Computed values

We ran HSE06-D3(BJ)//r2SCAN+rVV10 on the etch step (*Si)2(*SiH)SiH + HCl(g) → (*Si)2SiHCl + *SiH2 (HCl breaking the Si-Si dimer bond; doped with As; As in place of a subsurface Si, two bonds from the site) on (100) silicon with a 2×1 dimer reconstruction and every dimer atom singly H-terminated (supercell cross-section 1.18 nm²) (remark: not checked against measurements; a state is metallic, and so sensitive to the k-mesh; for very heavy doping, and the dopant's effect is uncertain by about 0.1 eV; its electronic state is in doubt) and found that its reaction energy from separated reactants to product is -0.81 eV. In the lab, Re3B (Cmcm) shows a = 2.89, b = 9.313, c = 7.258 Å (diffraction, on the paper's own axes). When Re₃B (Cmcm, #63) (lattice constants a < c < b) is calculated with r2SCAN, the unit-cell parameter a is 2.897 Å, the lattice parameter b is 9.341 Å and the c lattice constant is 7.280 Å. We ran transition-state theory with Eckart tunneling on r2SCAN-D4//ωB97X-D3(BJ) on the gas-phase reaction Mo(N(CH3)2)4 + SiH3OH → Mo(N(CH3)2)3(OSiH3) + HN(CH3)2 (second reactant: a molecular model of a lone silanol, in its smallest model; surface modeled: silica) (remark: not checked against measurements; overstated, as the saddle lies below the reactants) and found that its common logarithm of the high-pressure limiting rate coefficient in cm³ molecule⁻¹ s⁻¹ at 100 °C is -12.4, its common logarithm of the high-pressure limiting rate coefficient in cm³ molecule⁻¹ s⁻¹ at 200 °C is -12.9, its common logarithm of the high-pressure limiting rate coefficient in cm³ molecule⁻¹ s⁻¹ at 300 °C is -13.2 and its common logarithm of the high-pressure limiting rate coefficient in cm³ molecule⁻¹ s⁻¹ at 400 °C is -13.4. When the O adatom defect in free-standing monolayer MoTe₂ (2H phase) is calculated with r2SCAN+rVV10 (remark: the same atoms are lower as another defect; not checked against measurements), the neutral defect formation energy referenced to O₂ gas is 0.08 eV. We ran rev-vdW-DF2 on CH₂(a) → CH(a) + H(a) on the Rh(211) facet (remark: not checked against measurements) and found that its reaction energy at infinite separation of the adsorbed species is -0.55 eV. We ran rev-vdW-DF2 on an ordered monolayer of the phosphonic acid C18H39O3P (R-PO(OH)2 → RPO3* + H2, R = octadecyl) on bare TiN(100) (remark: this kind of calculation missed its lab check; at one density or more, includes a rearrangement of the surface) and found that its packing density with the lowest energy per molecule among 3.2, 3.74 and 4.48 is 3.20 molecules/nm². We ran PBEsol on Ni₂Lu₃Ge₃ (Cmcm, #63) (r2SCAN-relaxed structure, a < b < c) and found that its average Fermi velocity is 4.10 ×10⁵ m/s. We ran PBEsol on lanthanum–aluminum co-doped tetragonal HfO₂ (P42/nmc), on 6.25% and 6.25% of cation sites respectively, with 3.12% of O sites vacant as compensation (zero external stress, random alloy modelled by one Hf₂₈La₂Al₂O₆₂ SQS) (remark: not checked against measurements; the tetragonal cell is distorted, and is tetragonal only on average) and found that its calculated band gap (counting any defect levels) is 4.0 eV. We ran HSE06 on the N dopant at the O site of amorphous Ga-Zn-O with cation ratio Ga:Zn = 1:5 (4-fold O site, pre-defect Zn–O distances 1.82/2.05/2.12/2.18 Å) (remark: a learned potential made the glass; not checked against measurements, and a related check on crystals missed; one site in one model) and found that its trap level E_t − E_v (+1/-1) is 1.19 eV. When OsZrSi (Pnma, #62) (r²SCAN geometry, b < a < c setting) is calculated with r2SCAN + SOC + Boltzmann transport with a constant relaxation time (remark: the same calculation in r2SCAN missed its lab check on Hall coefficients for a constant mean free path; it has a gap, or nearly one, in some functional, so may be no metal; a component's sign depends on the scattering that is assumed), the 295 K ordinary Hall coeff. (low field, B along a, − for electrons, + for holes) is 83.9 ×10⁻¹⁰ m³/C, the low-field ordinary Hall constant at 295 K for a field applied along the b direction (positive if hole-like) is 104 ×10⁻¹⁰ m³/C, the ordinary Hall coefficient R_0 in the low-field limit (T = 295 K, H ∥ c, negative for electrons) is 26.5 ×10⁻¹⁰ m³/C and the ordinary R_H at 295 K (low-field limit, directional average, negative if electron-like) is 71.5 ×10⁻¹⁰ m³/C. When the Br⁻ + SiBrI⁺ ion-pair channel of gas-phase SiBr₂I under electron impact is calculated with ωB97M-V//ωB97X-D3(BJ) (remark: not checked against measurements), the reaction threshold energy from thermochemistry at 0 K is 7.82 eV. We ran RPBE at r2SCAN's lattice on a complex of a C-for-O substitution and a C-for-O substitution in monoclinic zirconium oxide (P2₁/c, #14) (charge 0, at a 4-fold site of O and a 3-fold site of O, C1 symmetry, local vibrational mode: the only one, mainly a stretch of C-C) (remark: its lab check passed, but had no case like this) and found that its vibrational frequency in the harmonic approximation is 1340 cm-1. We ran r2SCAN on Pca2₁ Hf₀.₅Zr₀.₅O₂ with 6.25% Y on cation sites, compensated by vacancies on 1.56% of O sites ((001) epitaxial film, biaxial strain of -1%, alloy modelled by one Hf₁₅Zr₁₅Y₂O₆₃ SQS, spatially uniform switching by oxygen transit through the metal planes, via Pbcm) (remark: not checked against measurements) and found that its ΔE_sw (switching barrier) is 156.3 meV per formula unit, its energy of the switched state referenced to the as-built state, dopants staying on the same sites is 3.2 meV per formula unit and its c-axis spontaneous polarization, half the polarization change on switching is 67.1 μC/cm². When Ti_Rh in RhAl(110) (Al/Rh-terminated, site depth 2.3 Å) is calculated with rev-vdW-DF2, the height of the titanium atom over the uppermost atoms of the pristine surface is -1.83 Å, the Δr(Ti) relative to the lattice site is 0.43 Å, the closest titanium–rhodium contact distance is 2.49 Å, the closest titanium–aluminum contact distance is 2.71 Å, the q_Bader(Ti) is 1.09 e and the maximum displacement of the host atoms is 0.42 Å. When the gas-phase reaction PtF6 → PtF5 + F is calculated with ωB97M(2)//PBE0-D3(BJ) (remark: not checked against measurements; the functionals disagree widely; spin-orbit coupling is treated only roughly), the BDE at 298 K is 201.2 kJ mol⁻¹. When a F-for-N substitution in GaN (gallium(III) nitride) (net charge 0 e) is calculated with r2SCAN (remark: such values missed their lab check), the initial-state N 1s core-level shift (CLS) in binding energy vs. pristine bulk, mean over 2 atoms 2.6 Å from the defect centre is -0.03 eV, the defect-induced change in the 1s binding energy of one nitrogen atom 2.8 Å from the center of the defect (initial-state model, relative to the perfect crystal) is -0.01 eV, the defect-induced change in the 1s binding energy of one nitrogen atom 2.9 Å from the center of the defect (initial-state model, relative to the perfect crystal) is 0.10 eV, the defect-induced change in the 1s binding energy of one nitrogen atom 3.0 Å from the center of the defect (initial-state model, relative to the perfect crystal) is 0.24 eV, the defect-induced change in the 1s binding energy of one nitrogen atom 3.3 Å from the center of the defect (initial-state model, relative to the perfect crystal) is 0.25 eV and the defect-induced change in the 1s binding energy of one nitrogen atom 3.4 Å from the center of the defect (initial-state model, relative to the perfect crystal) is 0.32 eV. When an O-for-As substitution in cubic boron arsenide (F-43m, #216) is calculated with r2SCAN, the Bader charge on O for defect charge state q = +1 is -1.59 e, the Bader charge on O for defect charge state q = 0 is -1.62 e and the Bader charge on O for defect charge state q = -1 is -1.65 e. We ran HSE06 on r2SCAN geometries on a Ga atom (neighbours O at 1.83, 1.83, 1.85 and 1.88 Å; nearest metal Zn at 3.06 Å; 3.59 Å from the defect) at interstitial H (charge 0; as H on metal; nearest metals Zn at 1.7 Å, Zn at 1.8 Å, Ga at 3.1 Å, Zn at 3.4 Å and Ga at 3.6 Å) in amorphous InGaZnO4 of low density (5.53 g/cm³) (remark: a learned potential made the glass; the structure isn't a minimum in HSE06; this method's Ga and In couplings were 30 to 70% too small in two measured radicals; the isotropic part lacks core polarization; this form is never the stable one in HSE06) and found that its ⁶⁹Ga Fermi-contact hyperfine constant is -46.6 MHz, its principal value of A(⁶⁹Ga) with the smallest magnitude is -45.2 MHz, its intermediate-magnitude principal value of the ⁶⁹Ga hyperfine tensor is -46.9 MHz and its largest-magnitude ⁶⁹Ga A-tensor principal component is -47.8 MHz. We ran r2SCAN+rVV10 on the reaction Hf-O + H2O → Hf-OH + H-O of one molecule with one Hf-O bond in glassy Hf₂Si₂O₅N₂ (one typical scissile bond (2.11 Å), attack at Hf bearing 4 O and 2 N, leaving-group O attached to 1 Si and 2 Hf at 97° and 100° to the scissile bond) (remark: a learned potential made the glass) and found that its calculated Γ-point band gap of the cell before the molecule is introduced is 3.23 eV and its calculated zone-center band gap of the supercell with the intact molecule next to the reaction site is 3.44 eV. When the reaction HfCp(NMe2)3 → Hf(C5H5)(NMe2)2* + NMe2* (HfCp(NMe2)3 = (cyclopentadienyl)tris(dimethylamido)hafnium) at a full inhibitor layer of 1,2,4-triazole (bound by triazole → C2H3N3*; 3.8 per nm²) on clean (0001) facet of Ru (at a gas pressure of 10 Pa, in a 1.57 nm² simulation cell) is calculated with transition-state theory on optB88-vdW//r2SCAN+rVV10 (remark: not checked against measurements; a structure isn't fully relaxed; from a constrained structure, not a true saddle; the inhibitors move aside, over an unknown barrier; with estimated vibrations), the log10 of the rate constant from the adsorbed state in s⁻¹ at 250 °C is -19.2. When a regular Si-Si bond with added N near the interface of nitrided SiO2 on Si(001) (1.2 Å from interface 1 on the Si side) is calculated with HSE06 (remark: one site in one model; not checked against measurements), the E_b(N) at constant q = 0 (vs. free N atom, E_b > 0 means bound) is 4.76 eV, the binding energy E_b with respect to a free N atom (E_F at the Si VBM, E_b > 0 if bound) is 4.76 eV, the E_bind (isolated N atom reference, E_F = E_V + E_g/2 of Si, > 0 if bound) is 5.08 eV and the binding energy referenced to a single N atom in vacuum (n-type limit with E_F at the Si CBM, positive for exothermic binding) is 5.64 eV. We ran r2SCAN+rVV10//rev-vdW-DF2 on HCO/Ir(211) (remark: the same calculation in rev-vdW-DF2 missed its lab check) and found that its formation energy (gas-phase references: CH₄, H₂O, H₂) is 0.71 eV. When the reaction Ru(tmm)(CO)3(g) + 4 SiH2I2(g) → RuSi(s) + SiI4(g) + 2 C2H4(g) + 2 SiI2(g) + 3 CO(g) + 3 H2(g) (tmm: trimethylenemethane) is calculated with optB88-vdW//rev-vdW-DF2 (remark: this method missed its lab check, putting depositions too far uphill), the ΔE_el for the reaction is 3.92 eV, the Gibbs free energy change at 200 °C for gaseous reactants and products each at 1 bar is -0.26 eV, the Gibbs free energy change at 300 °C for gaseous reactants and products each at 1 bar is -1.07 eV and the Gibbs free energy change at 400 °C for gaseous reactants and products each at 1 bar is -1.87 eV. We ran transition-state theory on optB88-vdW//r2SCAN+rVV10 on the reaction GeCl4 → GeCl3* + Cl* on amorphous Al₂O₃ with 7.2 OH per 100 Å² of surface (at a gas pressure of 10 Pa, in a 1.11 nm² simulation cell) (remark: r2SCAN+rVV10 missed its lab check on sticking probabilities; a lower path may exist; includes a surface proton's move; one patch of a glass that a learned potential made; the saddle may be that of another motion; the slab has a lower form; with estimated vibrations) and found that its log10 of the rate constant from the adsorbed state in s⁻¹ at 250 °C is 4.4. When Si₀.₅Ge₀.₅(100)-(2×1), one H on each dimer atom, with 3.3 H nm⁻² subsequently substituted by F (1.23 nm^2 surface supercell) is calculated with RPBE//r2SCAN+rVV10 (remark: one random arrangement of the alloy; r2SCAN+rVV10 missed its lab check on level shifts), the change in vacuum level on surface modification, aligned to the potential in the slab interior is 0.66 eV. When gaseous iPr-amd (name: the neutral radical of the N,N'-diisopropylacetamidinato ligand) is calculated with ωB97M-V without VV10//ωB97X-D3(BJ) (remark: not checked against measurements), the mean static electronic polarizability ⟨α⟩ is 18.3 Å³. We ran PBE0-D3(BJ)//ωB97X-D3(BJ) on the gas-phase dissociative ionization e⁻ + Si(nPr)(OMe) → Si(nPr) + OCH3⁺ (rearranged) + 2 e⁻ (remark: not checked against measurements) and found that its reaction threshold energy from thermochemistry at 0 K is 11.79 eV. We ran PBE0-D3(BJ)//ωB97X-D3(BJ) on the NbBr₂ + O⁻ channel of DEA to gaseous NbOBr₂ (remark: not checked against measurements) and found that its reaction threshold energy from thermochemistry at 0 K is 5.76 eV. We ran harmonic transition-state theory on r2SCAN+rVV10//rev-vdW-DF2 on the reaction SiH3SiH2SiH2* → SiH2SiH2* + SiH3* on Si-terminated Mo5Si3(110) (remark: the same calculation in rev-vdW-DF2 missed its lab check on barriers) and found that its log10 k_b (s⁻¹ per site, unit coverages) at 300 °C is 0.3. When a complex of a N-for-O substitution and an O vacancy defect in β-gallia (C2/m, #12) (minimum-energy configuration at every charge state) is calculated with HSE06 (remark: not checked against measurements), the lowest principal value of the force dipole tensor at defect charge q = +1, Fermi level at the top of the valence band (positive when it dilates the crystal) is 6.4 eV, the intermediate principal value of the elastic dipole tensor (positive = expansive) for charge state +1, Fermi level at the VBM is 6.9 eV and the highest principal component of the elastic dipole tensor, P_max (charge state +1, Fermi level at the valence band maximum, positive for expansion of the host) is 12.6 eV. We ran ωB97M(2)//PBE0-D3(BJ) on the gas-phase reaction ZrMe4 + H2O → ZrMe3(OH) + CH4 (remark: not checked against measurements; the reactants first form a complex; the barrier from the reactants' complex may be much higher) and found that its ΔH^‡ at 298 K for one step, referenced to isolated reactants is -13.6 kJ mol⁻¹. When the gas-phase reaction CH2Br2 → CHBr2 + H is calculated with a collision-limit estimate on PBE0-D3(BJ) (remark: not checked against measurements), the log10(k∞,max/s⁻¹) at 200 °C is -25.8, the log10(k∞,max/s⁻¹) at 300 °C is -18.2 and the log10(k∞,max/s⁻¹) at 400 °C is -12.9.